First-principles data

At the G0W0 from r²SCAN level, Na3CaNb4O12 in #6 shows a band narrowing at EF from r2SCAN to G0W0 of 0.00 %, a width of the occupied bands in r²SCAN-based single-shot GW of 0.41 eV and a Fermi-level renormalisation factor Z from single-shot GW on r²SCAN of 0.61.
At the Boltzmann equation in r²SCAN, with Pb's mass set to 118.7 level, TiPdPb in F-43m (temperature: 300, mass of: Pb, mass: 118.7) shows an off-diagonal share of the phonon thermal conductivity at room temperature from r2SCAN Boltzmann transport with one atomic species assigned a different mass of 1.00 %, a r2SCAN BTE 4ph share of heat-carrying phonon scattering at room temperature with mass substitution on one element of 9.0 %, a κ-weighted median phonon MFP at room temperature with mass substitution on one element (Boltzmann transport, r2SCAN meta-GGA) of 71.1 nm, a κL along a at room temperature (BTE, r2SCAN, one element's mass modified) of 9.99 W/m-K, a b-direction κph at room temperature from the Peierls–Boltzmann equation at the r²SCAN level, with one element assigned a different atomic mass of 9.99 W/m-K and a κL along c at room temperature (r2SCAN BTE, mass of one atomic species changed) of 9.99 W/m-K.
According to Boltzmann equation in the hybrid HSE06, delafossite CuGaO2 in R-3m (temperature: 300) has a directionally averaged HSE06 κL at room temperature of 31.1 W/m-K, a κL along the lowest-κ direction at room temperature (HSE06, BTE) of 24.32 W/m-K, a κL,max/κL,min at room temperature (HSE06, BTE) of 1.84, an average fractional linewidth Γ/ω at room temperature from the HSE06 phonon BTE of 1.52 % and a wave-like tunneling fraction of κL at room temperature from the Boltzmann transport equation with HSE06 of 0.52 %.
According to r2SCAN, CuAuInSb in #156 has an atomic volume of 20.7 Å³ per atom.
According to r²SCAN, with independent particles, TiOsIr2 in #123 has an imaginary refractive index k of the film at 193 nm of 2.49, a thin-film refractive index (n) at λ = 193 nm of 1.11 and a layer thickness d (OD = 3, λ = 193 nm) of 45 nm.
According to r²SCAN+DMFT at 600 K with a fixed double counting, ThMnFe3P12 in R-3 (double counting: fixed, bands: r2scan, kelvin: 600) (remark: with mostly assumed scattering) has a paramagnetic DMFT electronic thermal conductivity at 600 K of 2.0 W/m-K.
At the r2SCAN level, the (101) Li2GeP2 surface in #122 shows a γ_surf of 0.52 J m⁻².
At the r²SCAN+U level, CrRhMoO6 in #102 shows a calculated band gap Eg of 0.22 eV.
According to r2SCAN, Cs3PO4 in Pnma has a bulk modulus of 31 GPa.
According to r2SCAN, Zr3Al3C in #227 has a ΔEf of -0.63 eV/atom.
At the strained cells' levels (r²SCAN, without spin-orbit coupling) level, indium sesquiselenide (In2Se3) in #9 (temperature: 600, bands: hse06, carriers: electrons, doping: 19) shows a CBM deformation potential E_def of 2.6 eV.
According to r2SCAN, Pb7Mn2Si6O21 in #148 has a calculated band gap Eg of 2.54 eV.
According to HSE06, PtInSe3 in #164 has a calculated band gap Eg of 0.37 eV.
At the HSE06 with spin-orbit coupling where it matters, at 300 K level, cooperite (platinous sulfide) shows a density of states effective mass for electrons mde with the HSE06 hybrid functional of 0.96 m_0.
At the r2SCAN level, AuScO2 in R-3m shows a fully quasi-harmonic mean linear thermal expansivity at room temperature computed with r2SCAN of 5.8 ppm/°C, a proportion of the positive part of the thermal expansion coefficient α at room temperature cancelled by phonons with Grüneisen parameter γ < 0, from the r2SCAN functional of 12 % and a ratio of lattice thermal conductivity to coefficient of linear thermal expansion at room temperature (r2SCAN) of 3.11 MW/m.
According to r2SCAN, ErGaO3 in P63cm has a calculated density of 7.90 g/cm³ and an energy above the lowest-energy combination of other phases of 22 meV/atom.
At the r2SCAN level, titanium(II) selenide (TiSe) in #166 shows a bulk modulus of 113 GPa.
According to r²SCAN+rVV10, Cd2SnSiAs4 in #82 has a maximum directional lattice thermal conductivity at room temperature from the Boltzmann transport equation with r2SCAN of 6.20 W/m-K.
According to r²SCAN+D4, Pt2Te in #63 has a charge-current spin polarization Pj (majority spin positive) of 0.00 %, a √⟨v_F²⟩ of 4.02 10⁵ m/s, a plasma frequency ωp along a of 3.65 eV, an unscreened plasma frequency along b of 2.78 eV, an unscreened plasma frequency along c of 4.16 eV and a smallest principal plasma frequency of 2.78 eV.
At the r2SCAN level, the (130) RbTlZnSiTe4 surface in #23 shows a γ_surf of 0.25 J m⁻².
At the r²SCAN+rVV10 level, AgMg2ScS4 in Cmmm shows a calculated density of 3.72 g/cm³, an energy above the lowest-energy combination of other phases of 30 meV/atom and an atomisation energy per atom of 4.45 eV/atom.
According to r²SCAN+D4, Li2Ag4Te2Se in P-3m1 has a magnetic moment per atom of 0.00 Bohr magnetons per atom.
At the HSEsol level, wurtzite aluminium arsenide shows a static relative permittivity of 10.2. In the lab, AlAs (zincblende, F-43m) shows a static permittivity of 10.1 (300 K).
According to r2SCAN, LiTi2N3 in #12 has a ΔEf of -1.60 eV/atom.
At the r²SCAN+U level, CoNb2O6 in P42/mnm shows an atomic volume of 11.5 Å³ per atom. In experiments on CoNb2O6 (Pbcn), the volume is 11.32 Å³/atom (diffraction).
At the r2SCAN level, the (110) surface of MgPtGe in Pnma shows a WF of 4.14 eV.
At the r2SCAN level, YCo3O6 in #12 (temperature: 300) shows a maximum directional lattice thermal conductivity at room temperature from the Boltzmann transport equation with r2SCAN of 44.56 W/m-K, a mean κ_lat at room temperature with no phonon–isotope scattering (r2SCAN phonon BTE) of 31.40 W/m-K, a τ_4ph⁻¹/τ_tot⁻¹ for heat-carrying modes (r2SCAN-BTE, T = 300 K) of 3.6 %, a mean free path above which phonons carry half of the heat at room temperature (Boltzmann transport, r²SCAN) of 35.9 nm, a lattice thermal conductivity κa at room temperature from r2SCAN BTE calculations of 44.54 W/m-K and a lattice thermal conductivity along the b axis at room temperature (BTE, r2SCAN) of 34.72 W/m-K.
At the r2SCAN level, La3AlO6 in Cmc21 shows an atomic volume of 15.6 Å³ per atom.
According to r²SCAN+U, alpha-tin(II) oxide has a calculated density of 6.25 g/cm³. Measurements on it find a density of 6.32 g/cm³ (black tetragonal).
According to r²SCAN+U, Ho13Cr5Sb6O42 in #12 (remark: 4f levels left out) has a calculated lowest direct bandgap of 2.44 eV.
According to r²SCAN+DMFT at 600 K with a fixed double counting, paramagnetic, with an assumed rate for phonons, ScCo2In in #51 (double counting: fixed, bands: r2scan, kelvin: 600) (remark: with mostly assumed scattering) has a DMFT-calculated specific electrical resistance at 600 K of 71 μΩ-cm.
At the r2SCAN level, the (331) surface of δ-ZrH2 in Fm-3m shows a γ_surf of 1.53 J m⁻².